First-principles data

## ZrNb3C4 [Pmmm, orthorhombic]
OFR2 results
atomic volume: 11.6 Å3/atom

## LuSc2F9 [R-3, rhombohedral]
GGA-PBEsol results
atomic volume: 12.6 Å3/atom

## BaPtTe6 [P-1]
r²SCAN results
atomic volume: 43.1 Å3/atom

## ZrCoZn [Cmcm, orthorhombic]
HISS results
atomic volume: 15.0 Å3/atom

## NbPd2 [Immm, orthorhombic], under 2 GPa pressure
GGA-PBEsol results
atomic volume: 15.1 Å3/atom

## CaTi2S5 [C2, monoclinic]
r²SCAN results
atomic volume: 21.6 Å3/atom

## CaBi2ZrO6 [R3, rhombohedral], under 3 GPa pressure
r²SCAN results
atomic volume: 14.6 Å3/atom

## TaNb2RuN4 [Pmm2, orthorhombic]
PET-OMAD-S (machine-learned potential) results
atomic volume: 10.4 Å3/atom

## Mg2HgZn2Se5 [I-4m2, tetragonal], under 1.5 GPa pressure
MACE-MPA-0 (machine-learned potential) results
atomic volume: 25.7 Å3/atom

## Mo4V2C3 [P31m, trigonal]
GGA-PBEsol results
atomic volume: 11.7 Å3/atom

## NaLiIn2Te4 [I-4, tetragonal]
r²SCAN results
atomic volume: 36.1 Å3/atom

## BaIrSiO6 [P312], +2% uniaxial strain along [11-20]
HSE results
atomic volume: 13.8 Å3/atom

## Ba2InSn3 [Cm, monoclinic]
PET-OMat-S (machine-learned potential) results
atomic volume: 34.6 Å3/atom

## SnPbGe2 [P3m1, trigonal]
HSE results
atomic volume: 30.2 Å3/atom

## K2BaW2O8 [R-3m, rhombohedral]
r2SCAN-L results
atomic volume: 17.3 Å3/atom

## Ta3Pd2 [I4/mmm, tetragonal], -1% equibiaxial strain in (001)
r2SCAN-L results
atomic volume: 16.8 Å3/atom

## Ca2NF [Fd-3m, cubic]
GGA-PBEsol results
atomic volume: 15.0 Å3/atom

## SnPb3 [R3m, rhombohedral]
LDA results
atomic volume: 38.9 Å3/atom

## ordered Ta2W0.5Mo0.5 [P4/mmm, tetragonal]
PET-OMat-S (machine-learned potential) results
atomic volume: 17.4 Å3/atom

## CdZn3Se2Te2 [Pm, monoclinic]
AM05 results
atomic volume: 27.4 Å3/atom

## V4Cr3Fe [C2, monoclinic]
MACE-MPA-0 (machine-learned potential) results
atomic volume: 12.4 Å3/atom

## MgP4O8 [P-1, triclinic]
r²SCAN results
atomic volume: 13.2 Å3/atom

## Au2AgIn2Sn [P-4m2, tetragonal], -2.25% equibiaxial strain in (001)
GGA-PBEsol results
atomic volume: 22.5 Å3/atom

## LiHfIrPb [F-43m, cubic]
GGA-PBEsol results
atomic volume: 17.0 Å3/atom

## B2 RuAl [Pm-3m, cubic], -1% equibiaxial strain in (110)
vdW-DF-cx results
atomic volume: 13.3 Å3/atom
lab value: unstrained RuAl (Pm-3m): volume = 13.39 Å³/atom (diffraction)

## CrCdAlF6 [P312, trigonal]
SevenNet-l3i5 (machine-learned potential) results
remark: doubtful: it relaxed to a cell whose proportions differ from the given one's by over 8%
atomic volume: 12.8 Å3/atom

## hexagonal Y2O3 [P-3m1, trigonal]
BEEF-vdW results
atomic volume: 13.9 Å3/atom
lab value: Y2O3 (Ia-3): volume = 14.91 Å³/atom (diffraction)

## LaZnGe3 [I-4m2, tetragonal]
MACE-MPA-0 (machine-learned potential) results
remark: doubtful: it relaxed to a cell whose proportions differ from the given one's by over 8%
atomic volume: 21.6 Å3/atom

## K2NaBr3 [Immm, orthorhombic]
vdW-DF results
atomic volume: 34.7 Å3/atom

## MnRh2Ga [Fm-3m, cubic], ε_[001] = +1.5%, uniaxial
HSEsol results
atomic volume: 13.5 Å3/atom

## ScBi2SbS6 [P1, triclinic], ε_[001] = +2.4%, uniaxial
r²SCAN results
atomic volume: 26.8 Å3/atom

## BeO [F-43m, cubic], +3% equibiaxial strain in (001)
Tersoff (force field) results
atomic volume: 7.7 Å3/atom
lab value: unstrained BeO (P63mc): volume = 6.90 Å³/atom (diffraction)